First-principles data

Q: What does HSEsol give for CaHgNi4 in F-43m (remark: doubtful: the run may have ended in a false, metastable or unconverged electronic or spin state)?
A: The net moment is 0.30 μB per atom.

Task: estimate the PET-OMat-S (machine-learned potential) result for L12 PtCo3.
Answer: lowest optical phonon at the zone centre (negative if imaginary) 109.9 cm⁻¹

Task: estimate the r2SCAN result for ordered Sc0.75In0.25N in Pmmm.
Answer: lattice constant a 3.224 Å, lattice constant b 4.557 Å, lattice constant c 6.417 Å, density 5.384 g/cm³ and mean distance to the nearest neighbour 2.256 Å

Q: What does BLYP give for Ba2GeTe2F2 in P-4m2?
A: The theoretical band gap is 1.05 eV.

Task: estimate the PET-MAD-S 1.6+D3(BJ) (machine-learned potential) result for Cd3PI3 in Pm.
Answer: volume 35.4 Å³ per atom

Q: What does r2SCAN give for MgLu2GeO6 in R3 (biaxial ε_∥ = +2.4%, (0001) plane) (remark: without LO-TO splitting)?
A: The top optical phonon is 657 cm⁻¹.

Q: What does SCAN give for α-AuTi3 in Pm-3m?
A: The density of states within about 0.2 eV of the Fermi level is 1.408 states/eV per atom and the mean Fermi velocity is 2.060 10⁵ m/s.

Task: estimate the r2SCAN result for B3As2Sb in Imm2.
Answer: lattice constant a 3.494 Å, lattice constant b 10.48 Å, lattice constant c 4.949 Å, density 5.571 g/cm³, mean distance to the nearest neighbour 2.099 Å and shortest distance from B to its first shell of neighbours 2.072 Å

Task: estimate the PET-OMat-S (machine-learned potential) result for CaLaAgGa in F-43m.
Answer: energy of formation -0.44 eV per atom

Task: estimate the HSE06 result for Cu2GaAlO2Se2 in C2.
Answer: volume 16.9 Å³ per atom

Task: estimate the r2SCAN result for Sn2Pt2S2Te5Se in Cm (remark: doubtful: it relaxed to a cell whose proportions differ from the given one's by over 8%).
Answer: energy of formation -0.29 eV per atom

Q: What does PBEsol+D3(BJ) give for In2Al2Te3S3 in Cm?
A: The hole mass (harmonic mean over directions) is 0.456 m_e.

Task: estimate the LDA result for L12 TiNi3 in Pm-3m.
Answer: density of states within about 0.2 eV of the Fermi level 0.469 states/eV per atom and mean Fermi velocity 1.999 10⁵ m/s

Task: estimate the HSE06 result for Ta3VW4 in P4/mmm.
Answer: theoretical band gap 0.00 eV

In the lab, unstrained Ni2SiO4 (Fd-3m) shows a volume of 9.30 Å³/atom (296 K, diffraction).
Q: What does rigid-ion Morse (force field) give for Ni2SiO4 (nickel orthosilicate) in Fd-3m (biaxial ε_∥ = -0.8%, (110) plane)?
A: The volume is 9.4 Å³ per atom.

Q: What does HSEsol give for Ti3Fe2Zn in P4/mmm?
A: The theoretical band gap is 0.00 eV.

Q: What does HISS give for Sr2Au3Ge in R-3m?
A: The lowest optical phonon at the zone centre (negative if imaginary) is 31.26 cm⁻¹.

Q: What does HISS+SOC give for TaAu5 in C2/m (at 9 gigapascals)?
A: The theoretical band gap is 0.00 eV.

Q: What does PBEsol give for MnFe2Ge in Fm-3m?
A: The volume is 11.1 Å³ per atom.

Q: What does LAK give for SrPdP in P-6m2?
A: The density of states within about 0.2 eV of the Fermi level is 0.404 states/eV per atom and the mean Fermi velocity is 6.654 10⁵ m/s.

Task: estimate the LDA result for As2OSeS in P1 (-2.4% biaxial strain in the (010) plane, other dimensions held) (remark: doubtful: it relaxed to a cell whose proportions differ from the given one's by over 8%).
Answer: mean in-plane stress, positive in tension -2.055 GPa

Task: estimate the PBEsol result for K2ZrTaO6 in Fm-3m.
Answer: Poisson's ratio (Hill average) 0.263, longitudinal speed of sound in a polycrystal 7.306 km/s, transverse speed of sound in a polycrystal 4.145 km/s and elastic Debye temperature 575.5 K

Task: estimate the PBEsol result for Cs2Na2ZrS3Se in P1.
Answer: bulk modulus 12 GPa

Q: What does LDA give for L12 NbRu3 in Pm-3m?
A: The density of states within about 0.2 eV of the Fermi level is 1.046 states/eV per atom and the mean Fermi velocity is 5.082 10⁵ m/s.

Q: What does PET-OMat-S (machine-learned potential) give for Nb2CSb in R-3m?
A: The bulk modulus is 157 GPa.

Q: What does HSE06 give for Ti2TaNbC4 in P2/m?
A: The theoretical band gap is 0.00 eV.

Task: estimate the MS-B86bl result for BaAg2SiSe4 in I-42m.
Answer: energy of formation -0.77 eV per atom

Q: What does MACE-MPA-0 (machine-learned potential) give for Sr3Sc2Li2O5Se2 in I4/mmm?
A: The shear modulus (Hill average) is 45.15 GPa, the Young's modulus (Hill average) is 112.2 GPa, the elastic constant C11 is 144.4 GPa, the elastic constant C12 is 74.63 GPa, the elastic constant C13 is 38.52 GPa and the elastic constant C33 is 92.37 GPa.

Q: What does r2SCAN give for Sc3RhGa2 in P4/mmm?
A: The energy of formation is -0.81 eV per atom.

Q: What does r2SCAN give for CrGe (chromium monogermanide) in P213 (biaxial ε_∥ = +0.5%, (001) plane)?
A: The volume is 14.0 Å³ per atom.

Q: What does r2SCAN give for CuNiZn2 in P4/mmm?
A: The density is 8.732 g/cm³, the mean distance to the nearest neighbour is 2.511 Å, the lattice constant a is 2.670 Å, the lattice constant c is 6.750 Å and the mean distance from the Cu site to its 12 nearest neighbours is 2.607 Å.

Task: estimate the r2SCAN result for Ba2Zn2SiAl in P-6m2 (lattice parameters set to Ba2Zn2SiSn values).
Answer: mean distance to the nearest neighbour 2.919 Å and mean distance from the Al site to its 3 nearest neighbours 2.613 Å